Computed values

Q: What does DFT (LDA) give for the (11-20) surface of Ga5P2As3 [R3m] (8.0 Å film)?
A: The calculated band gap Eg is 1.08 eV.
In the lab, bulk GaAs0.6P0.4 (alloy, F-43m) shows a band gap of 1.91 eV (300 K).

Q: What does DFT-PBEsol give for KH2N [P42/ncm]?
A: The ΔHf is -0.41 eV atom⁻¹.
In the lab, KH2N (P21/m) shows a formation enthalpy of -28.3 kcal/mol (298 K).

Task: estimate the PET-OMAD-S+D3(BJ) (machine-learned potential) result for a 2D sheet of ZnCdCl2Br2 [Cm, #8] (1 layer).
Answer: cleaving energy 0.30 J/m^2

Q: What does DFT-r2SCAN give for cuprostibite (Cu2Sb)?
A: The density of electronic states g(E) within roughly 0.4 eV on either side of the Fermi level is 0.273 states/eV per atom.